Simulation summary

rhombohedral CrFe$_2$Al$_3$ (R32)
functional: PBE
formation energy: -0.1 eV/atom

tetragonal MgAl$_2$HfO$_6$ (P4/mmm)
functional: r2SCAN+rVV10
formation energy: -3.0 eV/atom

In3AlNAs3 (P3m1)
functional: PBEsol
formation energy: -0.1 eV/atom

monoclinic PdNi$_3$GeSi$_3$ (Pm)
functional: PBE
remark: doubtful: it includes the strain energy of another functional's geometry
formation energy: -0.4 eV/atom

cubic Al$_4$Sb$_3$P (P-43m)
functional: PBEsol
formation energy: -0.2 eV/atom

MnP-type FeP (Pnma)
functional: MACE-MPA-0 (machine-learned potential)
formation energy: -0.6 eV/atom
lab value: formation enthalpy = -30 kcal/mol (298 K)

trigonal CdHgZnTe$_3$ (P3m1)
functional: PET-OMAD-S (machine-learned potential)
formation energy: -0.3 eV/atom

MoVS2Se2 (P-6m2)
functional: LDA
remark: doubtful: it includes the strain energy of another functional's geometry
formation energy: -0.9 eV/atom

Li2Cu3F6 (C2/m)
functional: SevenNet-0 (machine-learned potential)
formation energy: -1.7 eV/atom

orthorhombic cesium lead tribromide (Pnma)
functional: PBEsol
formation energy: -1.4 eV/atom

monoclinic SnSi$_5$ (C2/m)
functional: r²SCAN
remark: doubtful: it includes the strain energy of another functional's geometry
formation energy: 0.1 eV/atom

W4N3 (I4/mmm)
functional: PBE
remark: doubtful: it includes the strain energy of another functional's geometry
formation energy: 0.1 eV/atom

WSi (Cmmm)
functional: LDA
formation energy: 0.1 eV/atom

tetragonal GaAlP$_2$ (P-4m2)
functional: PBE
formation energy: -0.5 eV/atom

TiTaN2O (Fmmm)
functional: SCAN
remark: doubtful: it includes the strain energy of another functional's geometry
formation energy: -1.5 eV/atom

monoclinic In$_2$Ga$_3$As$_5$ (C2)
functional: PBE
formation energy: -0.3 eV/atom

tetragonal LaFeAl$_2$O$_6$ (P4/mmm)
functional: LAK
remark: not the ground state; doubtful: it includes the strain energy of another functional's geometry
formation energy: -2.7 eV/atom

monoclinic TiTaMoSi$_6$ (P2)
functional: WC
formation energy: -0.6 eV/atom

cubic copper monosulfide (F-43m)
functional: PBEsol
formation energy: -0.2 eV/atom
lab value: CuS (P63/mmc): formation enthalpy = -53.1 kJ/mol (298 K)

monoclinic VPtTe$_4$ (C2/m)
functional: vdW-DF2
remark: doubtful: it includes the strain energy of another functional's geometry
formation energy: -0.1 eV/atom

orthorhombic Ba$_2$YInSe$_5$ (Cmc2$_1$)
functional: WC
remark: doubtful: it includes the strain energy of another functional's geometry
formation energy: -1.7 eV/atom

rhombohedral RuMo (R-3m)
functional: SCAN
remark: doubtful: it includes the strain energy of another functional's geometry
formation energy: 0.2 eV/atom

zinc-blende ZnS
functional: PBE+D3(BJ)
remark: doubtful: it includes the strain energy of another functional's geometry
formation energy: -0.9 eV/atom
lab value: formation enthalpy = -206 kJ/mol (298 K, thermochemical tables)

PrFe4Sb12 (Im-3)
functional: PBE
formation energy: -0.2 eV/atom

monoclinic Co$_2$NiAl (C2/m)
functional: PET-OMat-S (machine-learned potential)
formation energy: -0.2 eV/atom

hexagonal AlBNAs (P-6m2)
functional: r2SCAN+D3(BJ)
formation energy: -0.3 eV/atom

orthorhombic YSc$_2$N$_3$ (Immm)
functional: PET-OMAD-S (machine-learned potential)
formation energy: -2.0 eV/atom

trigonal In$_4$TeSe$_2$S (P3m1)
functional: PBE+D3
remark: doubtful: it includes the strain energy of another functional's geometry
formation energy: -0.5 eV/atom

ScInGaAlN4 (P1), P1 order with 56% unlike pairs
functional: PET-OMAD-S (machine-learned potential)
formation energy: -0.9 eV/atom

rhombohedral BiRuO$_3$ (R3c)
functional: PBEsol
formation energy: -1.0 eV/atom

tetragonal Ba$_2$TiSnO$_6$ (P4/mmm)
functional: RPBE
remark: doubtful: it includes the strain energy of another functional's geometry
formation energy: -2.4 eV/atom

orthorhombic antimony selenobromide (Pnma)
functional: PBE+D3
formation energy: -0.5 eV/atom